Computed values

Q: What does r2SCAN give for a (001) slab of Ca5Ga6V4O24 (No. 98) (remark: may be polar)?
A: The E_surf is 1.15 J m-2.

Task: estimate the r2SCAN result for a (001) slab of BaSr5Al20Si4 (No. 123).
Answer: E_surf 0.53 J m-2

Task: estimate the HSE06+D3 result for GeAsSe (Pnna).
Answer: volume 24.0 Å3/atom
When it is measured, the volume is 24.94 Å³/atom (diffraction).

Q: What does r2SCAN give for NbW8Cd (C2/m)?
A: The volume is 16.5 Å3/atom.

Task: estimate the r2SCAN result for Ba2YO3F (No. 113) (spin-paired calculation).
Answer: formation enthalpy -3.48 eV/atom

Q: What does RPBE give for the (110) surface of Heusler Pd2MnSb (Fm-3m)?
A: The RPBE ΔE_ads(*H) is -0.23 eV, the RPBE ΔE_ads(*S) is -1.19 eV and the RPBE adsorption energy difference E_ads(H) − E_ads(S) is 0.96 eV.

Task: estimate the r²SCAN+rVV10 result for Ba3AlO3NHF (No. 62).
Answer: formation enthalpy -2.65 eV/atom

Task: estimate the HSE06 result for AgHgVO4 (Pnma).
Answer: calculated minimum direct band gap 3.24 eV and calculated band gap with SOC 3.12 eV

Q: What does the study of doping limits (r²SCAN+rVV10, against HSE06's band edges) give for HfZrI8 (No. 2)?
A: The Fermi-level limit for hole doping, measured upward from the top of the valence band is -0.44 eV, the E_CBM − E_pin for n-type doping is -0.65 eV and the max(n-type doping limit below CBM, p-type doping limit above VBM) is -0.44 eV.

Q: What does r2SCAN give for Ti2VN3 (No. 71)?
A: The volume is 9.3 Å3/atom.

Task: estimate the r²SCAN+rVV10 result for Zr7As8 (Fm-3m).
Answer: shear modulus 67 GPa and Young's modulus 168 GPa

Q: What does HSE06 give for Zn4Be6Ge3Si7N20 (No. 6)?
A: The calculated minimum direct band gap is 4.70 eV, the mass density is 4.50 g/cm3 and the energy relative to competing phases is 50 meV per atom.

Task: estimate the HSE06 result for In14AlSb3As12 (P1).
Answer: volume 29.2 Å3/atom

Task: estimate the r²SCAN+rVV10 result for a (101) slab of ZrNiGe (No. 62) (spin-paired calculation).
Answer: work function Φ 3.58 eV

Q: What does r2SCAN give for a (001) slab of Zr10Ru3N6 (No. 139)?
A: The work function Φ is 1.77 eV.

Task: estimate the HSE06+D3 result for TlLuSe2 (No. 166).
Answer: calculated E_g 1.41 eV